Simulation summary

orthorhombic AlBP2 (Amm2); r2SCAN+rVV10; mean density of states in a window of roughly ±0.4 eV centred on EF: 0.062 states/eV per atom
hexagonal EuZn3Si3 (P63/mmc); PBE+U; magnetization M: 1.03 μB/atom
rhombohedral ScAsSe2Te (R3m); PET-OMat-S+D3(BJ) (machine-learned potential) (remark: without LO-TO splitting); highest phonon wavenumber at q = 0 (without LO–TO splitting): 261 cm-1
Cs2LiLaI6 (Fm-3m); PBE+D3 (remark: doubtful: it includes the strain energy of another functional's geometry); E_form: -1.81 eV/atom
hexagonal TaWSe4 (P-6m2); rev-vdW-DF2; E_form: -0.67 eV/atom
orthorhombic ordered Si0.5Sn0.5 (Pmma), -2.4% biaxial strain parallel to (001), zero out-of-plane strain; GFN1-xTB (tight binding) (remark: without LO-TO splitting); highest phonon wavenumber at q = 0 (without LO–TO splitting): 519 cm-1
rhombohedral ordered PtSi0.25Ge0.75 (R3), fixed Ni4SiGe3 cell; AM05; computed Eg: 0.00 eV
monoclinic PbSi2N4 (Pm); DFT-LDA; computed Eg: 0.78 eV
monoclinic ordered Sn0.5Ge0.5O2 (P2/c); SCAN; electron effective mass: 0.19 m₀
trigonal Mg6SeTe5 (P3m1), applied [1-100]–[0001] shear of +3.6%; HSEsol; computed Eg (direct): 2.695 eV
trigonal GaAl5PAs5 (P3m1), (0001) plane strained biaxially by -1.5%; DFT (PBE); mean atomic volume: 18.1 Å³ per atom
trigonal CdZn5O6 (P3m1), (0001) plane strained biaxially by +1%; HSE06@PBE; computed Eg: 1.73 eV
monoclinic W2PtSi3 (Cm); DFT (PBEsol); mean density of states in a window of roughly ±0.2 eV centred on EF: 0.468 states/eV per atom
cubic ordered InSb0.25As0.75 (P-43m), (001) plane strained biaxially by +3%; DFT (PBEsol); minimum optical phonon frequency ω_min at the Γ point (imaginary modes negative): 45.49 cm-1
monoclinic Au2In2SeS3 (C2); DFT (r2SCAN); mean atomic volume: 25.5 Å³ per atom
B2 RuAl (Pm-3m), uniaxial strain ∥ [110]: +2.4%, transverse dimensions constant; DFT (PBEsol) (remark: without LO-TO splitting); highest phonon wavenumber at q = 0 (without LO–TO splitting): 324 cm-1
orthorhombic ordered GeS0.5Se0.5 (Pmn21); GW (G0W0@PBE); computed Eg (direct): 1.424 eV; vs expt.: GeS0.5Se0.5 (alloy, Pnma): smallest direct gap 1.38 eV (polarised absorption and photoreflectance)
cubic Laves phase ZrV2; MACE-MPA-0 (machine-learned potential); E_form: 0.05 eV/atom
cubic HfScAuGa (F-43m); DFT-LDA; computed Eg: 0.00 eV
sinoite (Si2N2O), (001) plane strained biaxially by -2.4%; DFT (PBEsol); mean atomic volume: 11.5 Å³ per atom; vs expt.: unstrained Si2N2O (Cmc21): volume 11.76 Å³/atom (diffraction)
orthorhombic Ag5CdPb2 (Pmm2); DFT (r2SCAN); mean density of states in a window of roughly ±0.2 eV centred on EF: 0.262 states/eV per atom
orthorhombic Ca2CuO3 (Immm); DFT (PBEsol); mean atomic volume: 12.3 Å³ per atom; vs expt.: volume 12.56 Å³/atom (diffraction)
orthorhombic ordered PdGe0.5Si0.5 (Pmn21), (100) plane strained biaxially by -2%; DFT (PBEsol); mean atomic volume: 15.1 Å³ per atom
cubic YAu3 (Pm-3m); DFT (r2SCAN); mean atomic volume: 20.2 Å³ per atom
ScAlN2 (Cm); DFT (PBEsol); mh* (harmonic average over directions): 1.129 m₀
rhombohedral MgHgZn4S6 (R3m); DFT-LDA; electron effective mass: 0.16 m₀
orthorhombic MoO3, -1% uniaxial deformation along [100]; DFT-LDA; mean atomic volume: 11.8 Å³ per atom; vs expt.: unstrained MoO3 (Pnma): volume 12.69 Å³/atom (diffraction)
trigonal TiSi3C4 (P3m1); DFT (PBEsol); mean atomic volume: 11.0 Å³ per atom
SnSiO4 (C2221); mBJ (remark: doubtful); mh* (harmonic average over directions): 5.491 m₀
monoclinic Cd2ZnCl6 (C2/m); PBE+D3(BJ) (remark: doubtful); mh* (harmonic average over directions): 2.193 m₀
NiFe (Pmmn), -1% biaxial strain in the (001) plane; DFT (PBEsol); mean density of states in a window of roughly ±0.2 eV centred on EF: 0.876 states/eV per atom; mean magnitude of the group velocity on the Fermi surface: 2.834 10⁵ m/s; DOS spin polarization near EF: -45.76 %; maximum local spin moment: 2.475 Bohr magnetons; strain-induced change in total energy: 2.612 meV atom⁻¹; mean biaxial stress (tension positive): -3.669 GPa; vs expt.: unstrained NiFe (alloy, Fm-3m): ordered moment 2.6 μB (for Fe, neutron diffuse scattering)
orthorhombic PtNi5 (Cmmm), uniaxial strain ∥ [001]: +2%, transverse dimensions constant; DFT (PBE); computed Eg: 0.00 eV